Calculated properties

rigid-ion Morse (force field) run on ordered Sn0.5Ge0.25Si0.25O2 [Pm, No. 6], +3% equibiaxial strain in (001), other strain components zero finished: energy relative to the unstrained cell = 29.38 meV/atom, mean in-plane stress, positive in tension = 14.02 GPa
r²SCAN run on ordered Si0.375Ge0.625 [P-43m, No. 215] finished: hole mass (harmonic mean over directions) = 0.139 m_e
GFN1-xTB (tight binding) run on BN [P-6m2] finished: energy relative to the P63/mmc structure = 0.34 meV/atom
HSE03 run on PbO, isolated sheet, uniaxial strain εyy = +2.4%, y in-plane and ⊥ shortest lattice vector finished: theoretical smallest direct gap = 3.502 eV
SevenNet-l3i5 (machine-learned potential) run on Cd4CF4 [I4/mmm, No. 139] finished: lowest optical phonon at the zone centre (negative if imaginary) = -52.73 cm⁻¹
vdW-DF-cx run on Sc2Ge2Te5 [P-3m1] finished: mean electron effective mass = 0.50 electron masses
optB88-vdW run on RuCo2Ni [P4/mmm] finished: volume = 11.6 Å³ per atom
optB86b-vdW run on Ni3PdSi2 [P-3m1, No. 164], P = 3 GPa finished: density of states within about 0.2 eV of the Fermi level = 0.541 states/eV per atom
WC run on Al5Mg2 [I4/mmm, No. 139], [110] axis strained uniaxially by -1.2% finished: density of states within about 0.2 eV of the Fermi level = 0.386 states/eV per atom
r²SCAN run on γ-P3N5 finished: lattice constant a = 2.611 Å, lattice constant b = 12.90 Å, lattice constant c = 4.420 Å, density = 3.635 g/cm³, mean distance to the nearest neighbour = 1.658 Å [experimental value: a = 2.617 Å (powder, synchrotron XRD, on the paper's own axes), density 3.65 g/cm³ (γ)]
RPBE run on GaNi2As [Pmc21, No. 26] finished: density of states within about 0.2 eV of the Fermi level = 0.347 states/eV per atom
HSEsol run on NaI [Fm-3m, No. 225], [111] axis strained uniaxially by -1.5% finished: theoretical smallest direct gap = 4.593 eV [experimental value: unstrained NaI (Fm-3m): band gap 5.8 eV]
PBEsol run on CdSnSSe, isolated sheet, under an in-plane biaxial strain of +0.8% finished: ionization potential = 4.46 eV
vdW-DF-cx run on GaMgNi4Mn2 [R-3m, No. 166] finished: density of states within about 0.2 eV of the Fermi level = 0.714 states/eV per atom, spin polarisation near the Fermi level = -34.90 %, largest spin moment on one atom = 3.376 μB
vdW-DF-cx run on In2NP [P-6m2, No. 187] finished: theoretical band gap = 0.00 eV
PBE run on NaAu2 [Fd-3m] finished: formation energy = -0.38 eV per atom
PBE run on PdPtSi [P-62m, No. 189], (0001) biaxial strain, ε = -0.5% finished: lattice constant a = 6.428 Å, lattice constant c = 3.691 Å, density = 12.43 g/cm³, mean distance to the nearest neighbour = 2.450 Å, shortest distance from Pd to its first shell of neighbours = 2.534 Å, longest distance from Pd to its first shell of neighbours = 2.902 Å
r²SCAN run on SnPtZr [F-43m, No. 216] finished: hole mass (harmonic mean over directions) = 0.427 m_e
PBE run on TiVSi4 [Amm2], +1.5% uniaxial strain along [001] finished: lattice constant a = 3.563 Å, lattice constant b = 3.481 Å, lattice constant c = 13.46 Å, density = 4.199 g/cm³, mean distance to the nearest neighbour = 2.486 Å, shortest distance from Si to its first shell of neighbours = 2.401 Å
PET-OMAD-S (machine-learned potential) run on Si-XII, [0001] axis strained uniaxially by -1% (remark: without LO-TO splitting) finished: highest zone-center phonon frequency = 480 cm⁻¹ [experimental value: unstrained Si (diamond cubic, Fd-3m): highest zone-centre phonon 520 cm⁻¹ (single crystal, micro-Raman)]
PBEsol run on RhCu [P-6m2] finished: elastic constant C13 = 137.3 GPa, elastic constant C33 = 359.6 GPa, elastic constant C44 = 55.07 GPa, largest spin moment on one atom = 0.377 μB
r²SCAN run on WVMo2Te8 [P3m1] finished: largest spin moment on one atom = 1.202 μB
HSE06@PBE run on ordered CsSnCl1.5Br1.5 [P-4m2, No. 115], [100] axis strained uniaxially by +2.4% finished: theoretical smallest direct gap = 1.392 eV [experimental value: unstrained CsSnCl1.5Br1.5 (alloy, Pm-3m): band gap 2.26 eV (diffuse reflectance)]
PBEsol run on ordered AgIn0.5Ga0.5Te2 [Fmm2, No. 42], [010] axis strained uniaxially by +3.6% finished: theoretical band gap = 0.00 eV [experimental value: AgIn0.5Ga0.5Te2 (alloy, I-42d): band gap 1.14 eV (film, optical absorption)]
r²SCAN run on Cd2Pb3Se5 [C2/m, No. 12], (001) biaxial strain, ε = -1% finished: longest distance from Cd to its first shell of neighbours = 3.008 Å, strain normal to the (001) plane = 0.742 %
rSCAN run on Cu9NiPt2 [P4/mmm, No. 123], under +3.6% shear between [001] and [100] (remark: doubtful) finished: density of states within about 0.4 eV of the Fermi level = 0.427 states/eV per atom
PBE run on wurtzite InAs finished: lattice constant a = 4.360 Å, lattice constant c = 7.163 Å, density = 5.343 g/cm³, mean distance to the nearest neighbour = 2.673 Å [experimental value: a = 4.274 Å (wurtzite); InAs (cubic, F-43m): density 5.667 g/cm³ (300 K)]
PET-OMAD-S (machine-learned potential) run on ordered CuAlS0.5Se1.5 [C2, No. 5] finished: bulk modulus = 74 GPa
MACE-MPA-0 (machine-learned potential) run on Ba2OBr2 [Ibam, No. 72] finished: formation energy = -2.56 eV per atom
PBE run on CuZn2ScSe4 [I-42m], -2% biaxial strain in the (001) plane finished: lattice constant a = 5.607 Å, lattice constant c = 12.09 Å, density = 4.850 g/cm³, mean distance to the nearest neighbour = 2.469 Å, shortest distance from Zn to its first shell of neighbours = 2.475 Å, longest distance from Zn to its first shell of neighbours = 2.475 Å
PBEsol run on ordered YSc0.5Al0.5N2 [P4mm, No. 99] finished: volume = 12.4 Å³ per atom
PBE run on CoFeMn [I4mm, No. 107], under +1.12% shear between [100] and [001] (remark: doubtful) finished: net magnetic moment = 0.46 μB per atom